DFT results

At the r²SCAN+rVV10 level, Bi2Ge7Te10 (R3m, no. 160) shows a volume of 29.0 Å3/atom.

According to PBE, TmNi4In (F-43m, no. 216) (remark: 4f moments left out) has a net spin moment of 0.00 Bohr magnetons per atom.

At the r²SCAN+U level, FeO (P21/c, no. 14) shows a highest magnetic moment on any atom of 3.30 Bohr magnetons, a net magnetization of 0.00 T and an energy of the lowest non-ferromagnetic order relative to the ferromagnetic state of -82 meV per magnetic atom. Experiment gives FeO (Fm-3m) an ordered moment of 4.03 μB (for Fe, for the composition Fe₀.₉₉O, at 8 K, by neutron diffraction, on a powder).

At the r²SCAN level, Pd4In (I4/m) shows a volume of 15.7 Å3/atom.

According to r²SCAN, CsIr(PO4)2 (C2/m, no. 12) has a volume of 15.3 Å3/atom.

According to r²SCAN, MgZr2N2Se2 (R-3m, no. 166) has a heat of formation of -1.75 eV atom⁻¹.

At the r²SCAN level, Mn3CN (Cmcm, no. 63) shows a density ρ of 6.03 g/cm^3, a cohesive energy E_c of 4.67 eV atom⁻¹ and a total DOS at the Fermi energy of 0.355 per eV per atom.

According to r²SCAN+U fit to orders, mean field, NiMnO(PO4) (C2/c, no. 15) (transition: Curie) has a MFA Curie temperature from a fit to different magnetic orderings of 143 K.

According to PBE, Hf3Zr2IrSb3 (P63/mcm, no. 193) has a heat of formation of -0.64 eV atom⁻¹.

At the the Bethe-Salpeter equation (on r²SCAN's bands, from HSE06's gap) level, YAlO3 (Pnma) (gap: HSE06) shows an excitation energy of the lowest bright exciton (using the HSE06 band gap) of 6.76 eV.

According to r²SCAN, AgTcO4 (I41/amd, no. 141) has a net spin moment of 0.00 Bohr magnetons per atom.

At the HSE06 level, Sr4Bi2O (I4/mmm, no. 139) shows a net spin moment of 0.00 Bohr magnetons per atom.

According to HSE06, Cs2Zn3S4 (P2/c) has a theoretical E_g^dir of 3.89 eV and a density ρ of 4.15 g/cm^3. Measurements on Cs2Zn3S4 (Cs2Mn3S4 type, Ibam) find a density of 4.22 g/cm³ (directly measured density).

At the PBE level, KNaNi2F6 (Fm-3m) shows a density ρ of 3.75 g/cm^3, a formation energy ΔE_cp relative to the most competing phases of 29 meV per atom and a cohesive energy E_c of 3.99 eV atom⁻¹.

According to PBEsol, fully quasi-harmonic, Y2ScPt3 (Immm) has an average linear CTE at 300 K from full quasi-harmonic PBEsol calculations of 10.6 ppm/K.

At the r²SCAN level, Rb3Ir4Te8 (R-3m, no. 166) shows a density ρ of 7.27 g/cm^3, a formation energy ΔE_cp relative to the most competing phases of 33 meV per atom, a cohesive energy E_c of 3.82 eV atom⁻¹ and a total DOS at the Fermi energy of 0.80 per eV per atom.